Calculations on Al5As4Sb (I-4) (-0.8% uniaxial deformation along [001]) with DFT-HSE06 yield a calculated minimum direct band gap of 2.442 eV.
With DFT-HSE06, we obtain for TiAu2Cu (P4/mmm) a heat of formation of -0.28 eV per atom.
Calculations on CaTa2O6 (calcium metatantalate) (P4/mmm) with MACE-MPA-0 (machine-learned potential) yield a modulus of rigidity (Hill average) of 86.15 GPa, a VRH-averaged elastic modulus E of 225.3 GPa, a c11 of 385.8 GPa, a c12 of 69.12 GPa, a c13 of 108.8 GPa and a c33 of 418.6 GPa.
With AM05, we obtain for BaCd2O3 (Immm) (remark: without LO-TO splitting) a top zone-centre optical mode of 402 1/cm.
With DFT-PBEsol, we obtain for GaAl3P2Sb2 (P-4m2) (+1% uniaxial deformation along [001]) a volume per atom of 24.4 Å3/atom.
With DFT-PBEsol, we obtain for Rb2AuBr (Cmcm) (remark: doubtful: the gap is so narrow that the bands may be inverted) an orientationally averaged effective hole mass (harmonic average) of 0.777 mₑ.
Calculations on marcasite-type RuAs2 (Pnnm) (+2% uniaxial strain along [001]) with DFT-PBEsol yield a calculated minimum direct band gap of 0.775 eV.
With DFT-r2SCAN, we obtain for SrLi2PtPb (I4mm) a volume per atom of 23.1 Å3/atom.
Calculations on NiCuP2 (P-3m1) with DFT-PBEsol yield an electronic DOS in a window of about ±0.4 eV centered on the Fermi energy of 0.354 states/eV per atom.
Calculations on MgCd2HgTe4 (P-42m) (under 1 GPa pressure) with DFT-HSE06 yield a softest optical mode frequency at q = 0 (negative if unstable) of 26.19 1/cm.
With DFT-PBEsol, we obtain for Co2FeSi (Fm-3m) (-2.4% uniaxial strain along [001]) a softest optical mode frequency at q = 0 (negative if unstable) of 211.3 1/cm.
With DFT-HSE06, we obtain for Sb3GaN2As2 (Amm2) an electronic DOS in a window of about ±0.2 eV centered on the Fermi energy of 0.112 states/eV per atom.
With DFT-HSE06, we obtain for Rb2ThSnS4 (P2/m) (remark: without LO-TO splitting) a top zone-centre optical mode of 291 1/cm.
With PET-OMAD-S (machine-learned potential), we obtain for Ba3SrIn4N4 (I4mm) a heat of formation of -0.42 eV per atom.
Calculations on VAg3 (Pm-3m) with DFT-HSE06 yield a bulk modulus B of 84 GPa.
Calculations on TiZr2Si2 (P4/mbm) with DFT-PBEsol yield a volume per atom of 17.2 Å3/atom.
With DFT-r2SCAN, we obtain for ZrV3C4 (Pmm2) (remark: without LO-TO splitting) a top zone-centre optical mode of 716 1/cm.
With DFT-r2SCAN, we obtain for Sc2Zr2Cu (I4/mmm) (cell parameters taken from Sc2Zr2Ag) (remark: doubtful) a phonon-limited basal-plane resistivity at 300 K of 123.4 uOhm cm, a phonon contribution to the c-axis resistivity at 300 K of 208.0 uOhm cm, an electron-phonon coupling strength λ of 1.720 and an electron mean free path λ (300 K) of 1.252 nm.
Calculations on ZnTeO4 (P2/c) (under 12 GPa pressure) with DFT-PBEsol yield a calculated minimum direct band gap of 1.314 eV.
With DFT-r2SCAN, we obtain for MgGeBi2 (I-42d) (remark: without LO-TO splitting) a top zone-centre optical mode of 233 1/cm.
With DFT-HSE06, we obtain for LaRu2GeP (I4mm) a volume per atom of 17.6 Å3/atom.
With r2SCAN+rVV10, we obtain for MoWO4Cl4 (Pm) (remark: doubtful) an electron effective mass of 1.15 mₑ.
Calculations on Cr3Si-type Ti3Pt (+1.5% [001]/[110] shear strain) with PET-OMat-S (machine-learned potential) yield a softest optical mode frequency at q = 0 (negative if unstable) of 112.2 1/cm.
Calculations on Sr8N4Se (F-43m) with DFT-PBEsol yield a bulk modulus B of 41 GPa.
With DFT-PBEsol, we obtain for AlGa2As2Sb (P3m1) a modulus of rigidity (Hill average) of 34.05 GPa, a VRH-averaged elastic modulus E of 86.15 GPa, a c11 of 108.8 GPa, a c12 of 39.47 GPa, a c13 of 31.72 GPa and a c33 of 126.7 GPa.
With DFT-PBEsol, we obtain for NbNi2Al3 (P4/mmm) an electronic DOS in a window of about ±0.4 eV centered on the Fermi energy of 0.432 states/eV per atom.
With HSEsol, we obtain for Ta2WSiC4 (P3m1) (-0.8% biaxial strain parallel to (0001)) a calculated bandgap energy of 0.00 eV.
Calculations on K2PtCl4 (potassium tetrachloroplatinate) (P4/mmm) with DFT (LDA) yield a heat of formation of -1.53 eV per atom. As measured, it has a formation enthalpy of -1054 kJ/mol (298.15 K, National Bureau of Standards selected thermochemical value).
Calculations on SiO2 (silica) (Cc) with DFT-r2SCAN yield a static εr of 3.8. Experimentally, SiO2 (amorphous) has a static permittivity of 3.9 (298 K).
With DFT-PBEsol, we obtain for AuCuSb2Se4 (I-4) a volume per atom of 27.8 Å3/atom.
Calculations on Rb2Li2TeSe (Imma) (+1% uniaxial deformation along [001]) with DFT-r2SCAN yield a cell parameter a of 6.757 Å, a cell length b of 6.795 Å, a c lattice constant of 15.62 Å, a mass per unit volume of 3.625 g/cc, an average nearest-neighbor distance of 2.997 Å and a shortest Te–X distance (X in the first shell) of 2.897 Å.
Calculations on InAl3P2Sb2 (Cmm2) with evGW@r2SCAN yield a calculated minimum direct band gap of 1.245 eV.